| Crystal | Space group | Case | Theory | Remark | Result | experimental value |
|---|---|---|---|---|---|---|
| orthorhombic AlGa5N6 | C222 | neutral N self-interstitial (N_i), 24-atom simulation cell | HSE | - | calculated E_LUMO − E_HOMO 2.027 eV; total magnetization of the cell 1 μ_B; largest local spin magnetic moment μ_spin 0.393 μ_B | - |
| orthorhombic IrYSi | Pnma | - | r²SCAN | - | lattice constant a 6.850 Å; b-axis length 4.218 Å; c 7.437 Å; calculated density 9.557 g/cm³; average distance from each atom to its closest neighbor 2.615 Å; shortest interatomic distance 2.458 Å | a = 6.788, b = 4.183, c = 7.464 Å (Guinier powder X-ray diffraction, on the paper's own axes) |
| tetragonal Cu3Zr4 | I4/mmm | (100) facet, 8.0 Å thin film | GGA-PBEsol | - | surface energy σ 2.1 J/m2 | - |
| Sr4SeTe3 | Cmmm | - | LAK | - | V/N 37 Å3/atom | - |
| rhombohedral SnSTe | R3m | Hf atom occupying a Sn lattice site (HfSn) (3-fold site), site fraction 1/8 | MACE-MPA-0 (machine-learned potential) | - | substitutional energy -2.9 eV | - |
| Cd4Hg2SSe5 | R3 | Al substituting for Hg (site 1 of 2), 1 in 4 | HSE | - | calculated widest gap in the density of states around E_F 0.724 eV; calculated E_LUMO − E_HOMO 0.000 eV | - |
| rhombohedral NbZr3Te8 | R-3m | Sb atom occupying a Nb lattice site (SbNb), site fraction 1/4 | r²SCAN | doubtful: it includes the strain energy of another functional's geometry | substitutional energy 1.4 eV | - |
| MnZn12 | Im-3 | - | GGA-PBEsol | - | DOS within ~0.4 eV of E_F 0.407 states/eV per atom; near-E_F spin polarization -9.31 %; largest local spin magnetic moment μ_spin 2.324 μ_B | - |
| KHS | Pmc21 | P substituting for S (site 2 of 2), 1 in 8 | HSE | - | calculated E_LUMO − E_HOMO 1.674 eV; total magnetization of the cell 1 μ_B | - |
| monoclinic Nb2ZrMgO8 | P2 | Lu atom occupying a Zr lattice site (LuZr), site fraction 1/4 | r2SCAN+rVV10 | - | total magnetization of the cell 1 μ_B; largest local spin magnetic moment μ_spin 0.088 μ_B | - |
| triclinic Sn2Mg3Sr3O | P1 | - | r²SCAN | - | bulk modulus B 32 GPa | - |
| tetragonal CrHf4N4 | I4/m | - | GGA-PBEsol | - | net magnetization 0.0 μB/atom | - |